Within MS2, 2H-SiC [P63mc] (remark: doubtful: it includes the strain energy of another functional's geometry) is found to have a ΔEf of -0.3 eV/atom. As measured, SiC (cubic, beta, F-43m) has a formation enthalpy of -65.3 kJ/mol (298.15 K).
Within DFT (PBE), LiMn2Ge3 [I4_1/amd] is found to have a magnetic moment of 0.0 μB per atom.
In3As2Sb [Imm2] was studied in DFT (PBEsol), where its VRH shear modulus G equals 24.11 GPa, its Young's modulus (Voigt–Reuss–Hill average) equals 62.46 GPa, its Poisson's ratio νH in the Hill approximation equals 0.295, its Vickers hardness (empirical model) equals 3.641 GPa, its polycrystalline longitudinal elastic wave velocity vl equals 3.838 km s⁻¹ and its vt (polycrystal) equals 2.069 km s⁻¹.
Within MACE-MPA-0 (machine-learned potential), Sc2AuZnGe2 [Pmm2] is found to have a min. optical phonon freq. at Γ (imag. as negative) of 38.24 cm⁻¹.
Ta5TiC6 [Cmmm] was studied in MACE-MPA-0 (machine-learned potential) (remark: without LO-TO splitting), where its highest phonon wavenumber at q = 0 (without LO–TO splitting) equals 638 cm⁻¹.
NiFeSb [F-43m] was studied in PET-OMat-S (machine-learned potential) (remark: not the ground state), where its polycrystalline longitudinal elastic wave velocity vl equals 4.394 km s⁻¹, its vt (polycrystal) equals 1.887 km s⁻¹ and its elastic Debye temperature θD equals 247.7 K.
Si3C [P-4m2] was studied in Tersoff (force field), where its min. optical phonon freq. at Γ (imag. as negative) equals 332.4 cm⁻¹.
Ag [Fm-3m] (at 6 GPa) was studied in r2SCAN meta-GGA, where its calculated energy band gap equals 0.0 eV. Experimentally, Ag (Fm-3m) at ambient pressure has a band gap of 0 eV (a metal, no gap).
Pb6S3SeTe2 [C2/m] was studied in DFT (PBE), where its ΔEf equals -0.5 eV/atom.
D03 Fe3Ga [Fm-3m] was studied in AM05, where its volume per atom equals 11 Å3/atom. In experiments on Fe3Ga (Pm-3m), the volume is 12.67 Å³/atom (diffraction).
Within DFT-LDA, rock-salt boron nitride is found to have a total energy with respect to the P63/mmc structure of 1645 meV per atom.
In2GaAs3 [Imm2] (-1% (001) biaxial strain) was studied in SevenNet-l3i5 (machine-learned potential), where its total energy per atom referenced to zero strain equals 1.322 meV per atom and its mean in-plane stress σ∥ (positive = tensile) equals -0.771 GPa.
Within revPBE+D3(BJ), Ag2ClBr [R-3m] is found to have a volume per atom of 22 Å3/atom.
Within PET-OMat-S (machine-learned potential), La2FeAl3 [R-3m] is found to have a VRH shear modulus G of 38.58 GPa, a Young's modulus (Voigt–Reuss–Hill average) of 98.03 GPa, an elastic modulus C11 of 119.3 GPa, an elastic modulus C12 of 45.41 GPa, an elastic modulus C13 of 47.67 GPa and an elastic modulus C33 of 120.8 GPa.
Within PBE+D3(BJ), MgZnNBr [R3m] (at 0.5 gigapascals) is found to have a harmonic mean of the directional hole effective masses of 0.668 m0.
beta1-NiZn [P4/mmm] (uniaxially strained by -3% along [100]) was studied in PET-OMat-S (machine-learned potential), where its volume per atom equals 12 Å3/atom. As measured, unstrained NiZn (P4/mmm) has a volume of 12.19 Å³/atom (diffraction).